DFT results

crystal  symmetry  method  net magnetic moment [μB/atom]  experimental value
orthorhombic Ag2PbTeSe2  Cmc21, #36  HSE06+D3  0.0  -
langasite-type La3Zn3Ge2SbO14  -  DFT-r2SCAN  0.0  -
tetragonal FeCuSb  P4/nmm, #129  DFT-r2SCAN  0.9  saturation moment per atom 0.5667 μB (polycrystal, 2 K, SQUID magnetometry)
rhombohedral Y2SeCl2  R-3m, #166  r2SCAN+D4  0.0  -